DFT results

| compound | space group | system | functional | remark | result | experiment |
|---|---|---|---|---|---|---|
| tetragonal SnHfSr2O6 | P4/mmm | - | PBE | - | cell length a 4.140 angstrom; c lattice constant 8.217 angstrom; density ρ 6.703 g/cm³; mean nearest-neighbour distance 2.224 angstrom; min. Sn–1NN distance 2.035 angstrom; longest Sn–neighbour distance in the first coordination sphere 2.070 angstrom | - |
| cubic perovskite RuBaO3 | Pm-3m | - | PBE | - | spin polarization near the Fermi level -0.37 % | - |
| Sn5C4Ge | R3m | - | PET-MAD-S 1.6 (machine-learned potential) | doubtful: it relaxed to a cell whose proportions differ from the given one's by over 8%; without LO-TO splitting | highest Γ-point phonon frequency 627 cm-1 | - |
| trigonal AlGaInP3 | P3m1 | - | PBEsol | - | volume per atom 21.9 Å³/atom | - |
| tetragonal Zn4SSe3 | P4/mmm | - | HSE06 | - | theoretical electronic band gap 0.00 eV | - |
| cubic SnSi7 | P-43m | - | PBEsol | without LO-TO splitting | highest Γ-point phonon frequency 473 cm-1 | - |
| CuCrO2 | R-3m | - | PBE0 | not the ground state | magnetization M 0.75 μ_B/atom | - |
| PbGa2O4 | Cc | - | PBE | - | volume per atom 16.0 Å³/atom | PbGa2O4 (P1): volume 15.07 Å³/atom (diffraction) |
| tetragonal PbZrBa2O6 | P4/mmm | - | SevenNet-0 (machine-learned potential) | - | C44 63.63 GPa; νH 0.251; longitudinal sound velocity vl (polycrystalline) 5.550 km/s; polycrystalline transverse sound velocity 3.201 km/s; elastic Debye temperature θD 420.8 K | - |
| SnGe2O6 | C2 | - | PBEsol | - | longest O–neighbour distance in the first coordination sphere 1.950 angstrom | - |
| 4H-SiC | P63mc | +2.25% biaxial strain in the (0001) plane | vdW-DF-C09 | - | strain energy 18.72 meV per atom; average in-plane stress (tensile positive) 12.01 GPa | - |
| tetragonal GaInCu2Se4 | I-4 | - | PBE0 | - | theoretical electronic band gap 1.68 eV | - |
| rhombohedral GaCo4Ge3 | R3 | ε_biax = +2% in the (11-20) plane, all other strains zero | PBEsol | doubtful | strain energy 11.55 meV per atom | - |
| trigonal MoNbN2 | P-3m1 | - | LDA | - | density of states within about 0.2 eV of the Fermi energy 0.354 states/eV per atom | - |
| Li2HfWO6 | R3 | +1.5% shear strain between [0001] and [1-100] | PBE | - | theoretical minimum direct band gap 3.141 eV | - |
| Nb3VO8 | P2/m | -1.5% biaxial strain in the (001) plane | PBE | - | volume per atom 11.5 Å³/atom | - |
| orthorhombic Hf2TiKO6 | Amm2 | - | r²SCAN | - | volume per atom 13.6 Å³/atom | - |
| trigonal Cu2NiCo | P3m1 | ε_biax = -3% in the (0001) plane, all other strains zero | PBE | - | density of states within about 0.2 eV of the Fermi energy 0.885 states/eV per atom; average Fermi velocity 3.251 10⁵ m/s; spin polarization near the Fermi level -62.77 %; largest local spin magnetic moment μ_spin 1.596 μB; strain energy 29.81 meV per atom; average in-plane stress (tensile positive) -15.07 GPa | - |
| rhombohedral Al2Sc2YN5 | R3m | - | PBE | doubtful: the gap is so narrow that the bands may be inverted | electron effective mass 0.30 m0 | - |
| GaCuBr4 | - | two-dimensional structure, under an in-plane biaxial strain of +1% | HSE06 | - | ionization potential (IP) 6.19 eV | - |
| hexagonal Mn4SeTe3 | P-6m2 | - | AM05 | not the ground state; doubtful: it includes the strain energy of another functional's geometry | E_f 0.00 eV per atom | - |
| monoclinic AlGaIn2O6 | Cm | - | PBEsol | - | volume per atom 12.1 Å³/atom | - |
| orthorhombic Ni7Fe | Cmmm | +2.4% [001] uniaxial strain, lateral dimensions fixed | PBEsol | - | magnetization M 0.87 μ_B/atom | - |
| tetragonal Al2CuRh | P4mm | -2% equibiaxial strain in (001) | r²SCAN | - | density of states within about 0.2 eV of the Fermi energy 0.380 states/eV per atom; average Fermi velocity 5.158 10⁵ m/s | - |